First-principles data

According to bond-order (force field), ZnTe (space group P63mc) (at 2 gigapascals) has a mean atomic volume of 26.6 Å³/atom. In experiments on ZnTe (F-43m) at ambient pressure, the volume is 28.08 Å³/atom (diffraction).
According to PBEsol, Fe3Co3Zn2C2 (space group P4mm) (+1% (001) biaxial strain) has a mean atomic volume of 10.3 Å³/atom.
According to MACE-MPA-0+D3(BJ) (machine-learned potential), Sb2AlP2As (space group P3m1) (remark: doubtful: it relaxed to a cell whose proportions differ from the given one's by over 8%) has a mean atomic volume of 27.7 Å³/atom.
According to PBE, Ba3BPO7 (space group P63mc) has a mean atomic volume of 16.6 Å³/atom.